Simulation summary

DFT-r2SCAN run on InAu2PbSn2 (R3m) finished: calculated band gap Eg = 0.00 eV
WC run on Cd2SeTe (R-3m), +1.2% uniaxial strain along [0001] finished: calculated band gap Eg = 0.00 eV
optB86b-vdW run on Ge2BiGaTe5 (P3m1), 10% unlike-species pairs, P3m1 ordering finished: calculated band gap Eg = 0.00 eV
WC run on SiSb (Fm-3m) finished: calculated band gap Eg = 0.00 eV
DFT-PBEsol run on CaH12O6Br2 (P321), +1% uniaxial strain along [0001] finished: calculated band gap Eg = 4.19 eV
PBE0@PBE run on tantala (Pmm2), (001) plane strained biaxially by +3.6% finished: calculated band gap Eg = 4.27 eV [lab value: unstrained Ta2O5 (phase not stated): band gap 3.9 eV]
DFT-r2SCAN run on HgSnSTe (P4/mmm), P = 4 GPa finished: calculated band gap Eg = 0.00 eV
DFT-PBE run on ScGe2SbS5, 2D slab, strained +2% along both in-plane axes finished: calculated band gap Eg = 0.86 eV
RPBE run on HfSi2O6 (C2) finished: calculated band gap Eg = 5.30 eV
DFT-r2SCAN run on Mg2Cd3S4Te (I-4m2) finished: calculated band gap Eg = 1.33 eV
DFT-PBE run on LiCuZr4Sb6 (I-42m), -3% uniaxial strain along [110] finished: calculated band gap Eg = 0.00 eV
rVV10 run on h-BN (P63/mmc), -1.5% uniaxial strain along [1-100] finished: calculated band gap Eg = 3.59 eV [lab value: unstrained BN (h-BN, P63/mmc): band gap 5.9 eV (approximate)]
PBE+D3(BJ) run on NbMoW2S4Se4 (P-6m2) finished: calculated band gap Eg = 0.00 eV
WC run on ZrCrN2 (P-6m2) finished: calculated band gap Eg = 0.00 eV
LAK run on B2 MgAu (Pm-3m), at 4 GPa finished: calculated band gap Eg = 0.00 eV
DFT (LDA) run on SrCa3Zn2N4 (Amm2) finished: calculated band gap Eg = 0.74 eV
DFT-PBE run on PbSb2O6-type SrSb2O6 (P-31m), -3% uniaxial strain along [0001] finished: calculated band gap Eg = 2.94 eV [lab value: unstrained SrSb2O6 (P-31m): band gap 5.0 eV (powder, optical)]
DFT (LDA) run on STO (P63/mmc), (0001) plane strained biaxially by +1.2% finished: calculated band gap Eg = 1.66 eV [lab value: unstrained SrTiO3 (Pm-3m): band gap 3.2 eV (298 K)]
HSE06@PBE run on beta-quartz GeO2 (P6222) finished: calculated band gap Eg = 5.35 eV [lab value: GeO2 (rutile, P42/mnm): band gap 4.68 eV (10 K, optical absorption)]
DFT (LDA) run on zirconium disulfide (P42/nmc) finished: calculated band gap Eg = 0.63 eV [lab value: ZrS2 (P-3m1): band gap 1.82 eV]
DFT-PBE run on InGa2AlP4 (Pm), (010) plane strained biaxially by +0.5% finished: calculated band gap Eg = 1.01 eV
DFT (LDA) run on Fe3CoS2Se2 (Pm), -1% strain applied along the [100] axis finished: calculated band gap Eg = 0.00 eV
PBE0@PBE run on LiC (Immm), (100) plane strained biaxially by -2.25% finished: calculated band gap Eg = 5.45 eV
DFT-PBEsol run on 2H-zinc sulphide finished: calculated band gap Eg = 1.93 eV [lab value: band gap 3.91 eV (2H, 2 K, gap at Gamma)]